PBEsol gives a sheet of HfSnSeSTe2 a near-Fermi-level density of states (DOS, window half-width ≈ 0.2 eV) of 0.180 states/eV per atom.
PBE+D3(BJ) predicts that NbSbF in R3m has a near-Fermi-level density of states (DOS, window half-width ≈ 0.2 eV) of 0.433 states/eV per atom and an average electron speed at the Fermi level of 5.000 10⁵ m/s.
rev-vdW-DF2 predicts that a 2D sheet of Se2SnTe2Ti has a near-Fermi-level density of states (DOS, window half-width ≈ 0.2 eV) of 0.342 states/eV per atom.
PBEsol predicts that MoW7 in P-4m2, no. 115 (under uniaxial strain of -1.6% in the [001] direction) has a near-Fermi-level density of states (DOS, window half-width ≈ 0.2 eV) of 0.344 states/eV per atom.
vdW-DF-cx predicts that AlTi in Pm-3m, no. 221 (fixed TiCu cell) has a near-Fermi-level density of states (DOS, window half-width ≈ 0.2 eV) of 0.979 states/eV per atom and an average electron speed at the Fermi level of 2.989 10⁵ m/s.
r2SCAN predicts that LaBi3 in Pm-3m has a near-Fermi-level density of states (DOS, window half-width ≈ 0.2 eV) of 0.535 states/eV per atom.
PBEsol predicts that a 2D sheet of Hf2S3Te3 (+3% in-plane biaxial strain) has a near-Fermi-level density of states (DOS, window half-width ≈ 0.2 eV) of 0.199 states/eV per atom, an E(ε) − E(0) of 10.12 meV atom⁻¹ and a mean normal membrane stress (tension positive) of 1.799 N/m.
PBEsol predicts that C15 Al2Sc in Fd-3m, no. 227 has a near-Fermi-level density of states (DOS, window half-width ≈ 0.2 eV) of 0.616 states/eV per atom and a melting point of 1639 K. Measurements on it find a melting point of 1693 K.
PBE gives YNb in Cm a near-Fermi-level density of states (DOS, window half-width ≈ 0.2 eV) of 1.346 states/eV per atom.
PBEsol predicts that L11 CuPt has a near-Fermi-level density of states (DOS, window half-width ≈ 0.2 eV) of 0.458 states/eV per atom and an average electron speed at the Fermi level of 6.924 10⁵ m/s.
LDA predicts that 3R-NbS2 (+1.5% [0001]/[11-20] shear strain) has a near-Fermi-level density of states (DOS, window half-width ≈ 0.2 eV) of 0.842 states/eV per atom, an average electron speed at the Fermi level of 2.641 10⁵ m/s, an E(ε) − E(0) of 0.145 meV atom⁻¹ and a shearing stress of 0.176 GPa.
PBEsol predicts that BiFeMn in P-62m, no. 189 has a near-Fermi-level density of states (DOS, window half-width ≈ 0.2 eV) of 0.635 states/eV per atom, a DOS spin polarization near EF of 3.25 % and a max. atomic spin moment ms of 3.263 μ_B.
PBE+D3(BJ) gives Bi2Sc2Te3 in R-3m, no. 166 a near-Fermi-level density of states (DOS, window half-width ≈ 0.2 eV) of 1.032 states/eV per atom.
PBE predicts that Pd in Fm-3m has a near-Fermi-level density of states (DOS, window half-width ≈ 0.2 eV) of 2.272 states/eV per atom, an average electron speed at the Fermi level of 2.713 10⁵ m/s, a Voigt–Reuss–Hill shear modulus of 44.90 GPa, a Young's modulus E in the Hill approximation of 123.6 GPa, an elastic stiffness coefficient c11 of 200.2 GPa and an elastic stiffness coefficient c12 of 150.2 GPa. When it is measured, the shear modulus is 43 GPa (polycrystal), the Young's modulus is 115 GPa (fcc, 293 K, static), the C11 is 224 GPa (single crystal, 298 K) and the C12 is 177.1 GPa (single crystal, 293 K, ultrasonic).
PBE predicts that Br4Cu3F2 in I4/mmm, no. 139 has a near-Fermi-level density of states (DOS, window half-width ≈ 0.2 eV) of 0.664 states/eV per atom.
AM05 predicts that Mn3Fe3Sn2 in P-6m2 (+1.5% biaxial strain in the (0001) plane) has a near-Fermi-level density of states (DOS, window half-width ≈ 0.2 eV) of 0.969 states/eV per atom, a DOS spin polarization near EF of -4.29 % and a max. atomic spin moment ms of 2.096 μ_B.